Crystal	Space group	System	Theory	Remark	Ionization energy [eV]	observed
CaZnF4	I41/a	(001) surface, 5.5 Å film	DFT-r2SCAN	-	8.51	-
trigonal Al6SbP2As3 (10-10) surface	P31m, no. 157	18.1 Å film	PW91	-	5.33	-
rhombohedral InGaAsSb (11-20) surface	R3m, no. 160	8.8 Å film	DFT-PBE	-	4.75	-
cubic CdSe (110) surface	F-43m, no. 216	11.0 Å film	DFT (LDA)	-	5.85	CdSe (wurtzite, P63mc): ionisation energy = 6.62 eV ((110) face, photothreshold)
EuMg2Bi2	P-3m1	(0001) surface, 15.3 Å film	r2SCAN+D4	-	2.99	-
monoclinic Ga4Te2SeS	Cm, no. 8	atomically thin sheet, 1 layer	DFT (LDA)	-	5.73	-
InAlSe2	-	sheet	DFT-r2SCAN	-	5.53	-
tetragonal indium gallium antimonide In2GaSb3 (100) surface	I-4m2, no. 119	6.9 Å film	DFT-PBE	-	4.56	-
chalcopyrite AgGaSe2	I-42d	(110) surface, 8.4 Å film	DFT (LDA)	-	5.87	-
4H-SnS2	-	atomically thin sheet, 2 layers	PBE+D3	-	7.03	SnS2 (P-3m1): ionisation energy = 6.54 eV
InGaNSb	R3m	(11-20) surface, 5.8 Å film	DFT-r2SCAN	-	4.76	-
trigonal In2NP (11-20) surface	P3m1, no. 156	7.8 Å film	WC	-	5.25	-
orthorhombic Ge2PBr	Pmn2_1, no. 31	atomically thin sheet, 2 layers	DFT (LDA)	-	5.70	-
trigonal Hg2SeTe (11-20) surface	P3m1, no. 156	8.8 Å film	DFT-r2SCAN	-	5.34	-
InGaS2	R3m	sheet, 3 layers	DFT (LDA)	doubtful	5.28	-
alpha-PbO	P4/nmm	sheet, 3 layers	HSE06@PBE	-	4.88	-
zinc-blende GaP	F-43m	(110) surface, 7.7 Å film	DFT-r2SCAN	-	5.64	ionisation energy = 6.01 eV ((110) face)
orthorhombic LaScO3	Pnma	(100) surface, 5.8 Å film	DFT-PBEsol	-	5.37	-
rhombohedral Zn2PBr	R3m, no. 160	atomically thin sheet, 1 layer	BLYP+D3	doubtful	3.77	-
hexagonal Al2SeS	P6_3mc, no. 186	atomically thin sheet, 2 layers	PBE+D3	doubtful	5.76	-
rhombohedral CdZnSeTe (11-20) surface	R3m, no. 160	8.8 Å film	DFT-PBE	-	5.49	-
orthorhombic GeS	Pnma	sheet, 1 layer	LDA+SOC	-	5.23	GeS (orthorhombic (GeS-type, Pnma)): ionisation energy = 5.7 eV (photoemission)
MgSn2O3	P21/m	(010) surface, 8.0 Å film	PBE0@PBE	-	5.63	-
indium arsenide InAs	-	slab model of the (110) surface, about 9 Å thick	LAK	-	5.21	-
indium aluminum nitride InAlN2	-	slab model of the (010) surface, about 12 Å thick (on the ordered crystal's own axes), with Sc for the outermost In	DFT-PBE	-	3.56	-
rhombohedral Al4P2AsSb (11-20) surface	R3m, no. 160	6.0 Å film	r2SCAN+rVV10	-	5.35	-
barium chloride BaCl2	-	slab model of the (001) surface, about 9 Å thick, with Br for the outermost Cl	optB88-vdW	-	7.04	-
rhombohedral In2SeS	R3m, no. 160	atomically thin sheet, 3 layers	r2SCAN+D4	doubtful	6.06	-
As4S3Se3	-	neutral Se vacancy (site 3 of 3) in a sheet, 30-atom cell	DFT-PBE	doubtful	5.20	-
wurtzite CuCl (11-20) surface	P6_3mc, no. 186	9.3 Å film	RPBE	-	5.11	-
monoclinic Sb2S3	C2/m, no. 12	atomically thin sheet, 2 layers	RPBE+D3(BJ)	-	5.68	-
orthorhombic Zn3SO2 (110) surface	Cmc2_1, no. 36	15.5 Å film	PBE0@PBE	-	7.92	-